DFT results

We ran r²SCAN on LuTaO4 (Cmc21) and found that its static εr is 25.7. Measurements on LuTaO4 (M'-type fergusonite, P2/a, P2/c) find a static permittivity of 16.2 (ceramic, 300 K, infrared reflectivity fit).
When BaHfP2O8 (P-3m1) (under biaxial strain of -0.75% in the (0001) plane) is calculated with PBEsol, the static εr is 14.7.
We ran PBEsol on Sr2In2O2Te3 (C2/m) (remark: doubtful) and found that its static εr is 32.2.
When LaBiO2Se (P21/m) (ε_[001] = -3%, uniaxial) is calculated with r²SCAN, the static εr is 26.9.
When Al3BP3Sb (Amm2) is calculated with r²SCAN (remark: doubtful), the static εr is 10.4.
When Na2SiSeO6 (R3) is calculated with r²SCAN+D3(BJ), the static εr is 7.4.
We ran PBEsol on YGaCO (R-3m) and found that its static εr is 20.4.
When aluminum monoxycarbide (I-42d) is calculated with PBEsol, the static εr is 11.5.
When Rb6OTe2 (P-3m1) is calculated with PBEsol+D4, the static εr is 9.5.
We ran r²SCAN+D3(BJ) on BiSbO4 (I41/a) and found that its static εr is 32.8. Measurements on BiSbO4 (C2/c) find a static permittivity of 19.3 (powder, microwave dielectric measurement).
When Cs3Rb2CuSb2 (R-3m) (+3% shear strain between [0001] and [11-20]) is calculated with r²SCAN, the static εr is 12.7.
We ran PBEsol on LiCu3TiTe4 (P-43m) (under biaxial strain of +4.5% in the (111) plane) and found that its static εr is 11.8.
We ran PBEsol on ZrNb3O6 (R-3) (remark: doubtful) and found that its static εr is 15.2.
We ran PBEsol on SrCoO6Br (P312) (ε_[0001] = -0.5%, uniaxial) (remark: doubtful) and found that its static εr is 13.2.
We ran r²SCAN on Mg3HfTi2Ir3Al3 (Imm2) and found that its static εr is 35.6.
When Na2CdCl4 (Cmmm) is calculated with r²SCAN+D4, the static εr is 5.3.
When K3RbSeTe (R3m) is calculated with PBEsol, the static εr is 6.2.
We ran r²SCAN on ferroelectric lithium niobate and found that its static εr is 34.3. Experimentally, LiNbO3 (R3c) has a static permittivity of 28 (single crystal, 298 K, component along modulating field).
When rhombohedral barium titanate (ε_[11-20] = +0.75%, uniaxial) is calculated with PBEsol, the static εr is 73.3. Experiment gives unstrained BaTiO3 (trigonal perovskite, R3m) a static permittivity of 500 (173 to 203 K, approximate, below 100 MHz).
When Cs2Y2MgCdSe6 (Amm2) (lattice parameters set to Cs2Y2MgZnSe6 values) is calculated with PBEsol, the static εr is 11.8.
We ran r²SCAN on Li2CdThTe4 (P2/m) and found that its static εr is 42.8.
We ran PBEsol on Bi2AlO4F (C2/m) and found that its static εr is 33.5.
When Li2YScSe4 (P2/m) is calculated with r²SCAN+D3(BJ)-ATM, the static εr is 19.7.
When TaIrGe (F-43m) (+2% biaxial strain in the (110) plane) is calculated with r²SCAN, the static εr is 24.9.
We ran PBEsol on SrH2PbO2BrCl (Cm) and found that its static εr is 13.9.
We ran r²SCAN+D3(BJ) on Al2Sn4O11 (P-1) and found that its static εr is 9.0.
We ran r²SCAN on magnesium sulfide (P63mc) (under an applied pressure of 10 GPa) and found that its static εr is 5.6. Experimentally, MgS (rock salt, Fm-3m) at ambient pressure has a static permittivity of 11.
When Ba3SrSi2S8 (C2) is calculated with PBEsol, the static εr is 10.9.
We ran r²SCAN on reidite-type hafnium silicate (+2.4% biaxial strain parallel to (110), zero out-of-plane strain) and found that its static εr is 15.7. As measured, unstrained HfSiO4 (I41/amd) has a static permittivity of 9.71 (powder, LCR meter at 1 MHz).
When Cs2CaH4 (I4/mmm) is calculated with r²SCAN, the static εr is 7.8.
We ran PBEsol on zirconium molybdate (Pmn21) and found that its static εr is 12.4.
We ran r²SCAN+D3(BJ)-ATM on Cd3In3P3SeS2 (Cm) (remark: doubtful) and found that its static εr is 11.0.